Computed values

Sb$_2$SeTe$_2$ in R3m, No. 160, 2D sheet, number of layers: 2 | PBE+D3 | theoretical E$_g$: 0.36 eV [lab value: bulk Sb2SeTe2 (alloy, R-3m): band gap = 0.38 eV (4.2 K, infrared transmission)]
monoclinic gallium sesquioxide, (100) face, 12.1 Å slab | GGA-PBE | theoretical E$_g$: 2.02 eV [lab value: bulk Ga2O3 (β, C2/m): optical gap = 4.7 eV (single crystal, (100) face, UV transmission)]
WSiGe in Cmmm, No. 65, (010) face, 4.0 Å slab | LDA | theoretical E$_g$: 0.00 eV
K2BrI in P4/mmm | HSE | theoretical E$_g$: 4.15 eV
SiGe in R$\bar{3}$m, No. 166, (0001) face, 12.9 Å layer with hydrogen surface passivation | LDA | theoretical E$_g$: 0.88 eV [lab value: Si0.5Ge0.5 (alloy, amorphous): optical gap = 1.45 eV (film, hydrogenated a-Si,Ge:H, about 50 at.% Ge, glow discharge, Tauc plot)]
Zn$_2$SSe in P3m1, No. 156, (11$\bar{2}$0) face, 7.8 Å slab | HSE06@PBE | theoretical E$_g$: 3.50 eV
LaNiGa$_2$ in Cmmm, No. 65, (100) face, 8.5 Å slab | r²SCAN | theoretical E$_g$: 0.00 eV
CuBS$_2$ in I$\bar{4}$2d, No. 122, (110) face, 3.5 Å slab | GGA-PBE | theoretical E$_g$: 2.14 eV [lab value: CuBS2 (I-42d): optical gap = 3.61 eV (at an unstated temperature, by diffuse reflectance, on a powder)]